DFT results

compound; space group; system; method; remark; result; measured
neodymium hexaboride (NdB₆); Pm3̄m, No. 221; -; vdW-DF2; -; "c33 432 GPa; c44 69.1 GPa; c66 69.1 GPa"; C44 = 59 GPa (single crystal, 200 K, ultrasonic)
half-Heusler TiCoSb; F-43m; -; r²SCAN; -; "c33 289 GPa; c44 75.5 GPa; c66 75.5 GPa"; -
cotunnite (lead chloride); -; structure relaxed with r2SCAN+rVV10; r²SCAN0; -; theoretical lowest direct bandgap 5.98 eV; band gap = 4.86 eV (probably a direct gap, at an unstated temperature, from optical spectra, on microcrystals embedded in NaCl)
cubic tin telluride; -; -; PBE; "negative for an imaginary frequency, so the structure is unstable in this method; without LO-TO splitting"; highest phonon wavenumber at q = 0 (without LO–TO splitting) -29 cm^-1; zone-centre TO phonon = 3.2 meV, or 25.8 cm⁻¹ (rock salt, 4 K)
L21 Ni₂TaAl; -; -; r²SCAN0; -; formation energy per atom -0.4 eV/atom; -
beta-silver molybdate; -; -; LAK; -; theoretical Eg 2.6 eV; optical gap = 3.38 eV (the highest of five samples, the lowest being 3.30 eV, at an unstated temperature, by diffuse reflectance, on a powder)
layered lithium cobalt oxide; -; -; HSE06; -; average volume per atom 8 A^3/atom; volume = 8.04 Å³/atom (298 K, diffraction)
tetragonal gadolinium dicarbide; -; -; HSE06; in its own antiferromagnetic order; magnetization M 0.0 μB/atom; -
Eu3Sb4S9; Pnma; -; HSEsol; -; magnetization M 1.3 μB/atom; -
hardystonite (Ca₂ZnSi₂O₇); -; -; revPBE+D3; of the electrons alone, at long wavelengths; "refractive index 1.74; birefringence δ 0.00924"; refractive index = 1.67 (hardystonite, at 589 nm, in the basal plane)
europium(III) fluoride (EuF₃); Pnma, No. 62; -; r²SCAN+D4; -; theoretical lowest direct bandgap 0.80 eV; -
antiferroelectric orthorhombic sodium niobate; Pbcm, No. 57; geometry: r2SCAN; QSGW; -; theoretical lowest direct bandgap 5.31 eV; smallest direct gap = 4.45 eV (295 K, spectroscopic ellipsometry)
Cs₂Cd₃Te₄; Ibam, No. 72; -; HSE06+D3; -; formation energy per atom -0.8 eV/atom; -
sodium trihydrogen selenite (NaH₃Se₂O₆); P2₁/c, No. 14; -; HSE06; -; theoretical Eg 6.0 eV; optical gap = 4.9 eV (single crystal, 298 K, approximate value, optical absorption edge)
Ba(IO₃)₂·H₂O; C2/c, No. 15; -; revPBE; -; "lattice parameter along the a axis 14.582 Å; lattice parameter b 8.474 Å; lattice parameter c 9.346 Å; beta 132.99 °"; b = 7.981 Å (single crystal, 295 K, single-crystal X-ray diffraction, on the paper's own axes)
orthorhombic chromium monoboride; -; -; r²SCAN+D3; -; spin contribution to the Cr magnetic moment 0.53 μ_B; -
Ca₅(BO₃)₃F; Cm, No. 8; -; r²SCAN0; -; formation energy per atom -3.3 eV/atom; -
sigma-phase Ta₂Al; -; -; r²SCAN+D3; -; average volume per atom 17 A^3/atom; -
zinc blende mercury telluride; -; -; HSE06; -; B0 40 GPa; bulk modulus = 47.59 GPa
greenockite (cadmium sulfide); -; -; SCAN; -; "c33 92.8 GPa; c44 15.5 GPa; c66 16.3 GPa"; C33 = 93.6 GPa (hexagonal, single crystal, constant electric field), C44 = 14.3 GPa (hexagonal, single crystal), C66 = 16.3 GPa (300 K)
BaSn2S5; Pccn; on the r2SCAN+rVV10 structure; PBE0; -; theoretical lowest direct bandgap 3.24 eV; -
tetragonal barium molybdate; -; -; PBE+D3; -; "c33 82.6 GPa; c44 27.6 GPa; c66 32.4 GPa"; -
monoclinic copper(II) fluoride; -; -; r²SCAN; -; average volume per atom 11 A^3/atom; volume = 11.57 Å³/atom (diffraction)
rock salt calcium telluride; Fm3̄m, No. 225; -; B3LYP; -; formation energy per atom -1.9 eV/atom; formation enthalpy = -272.1 kJ/mol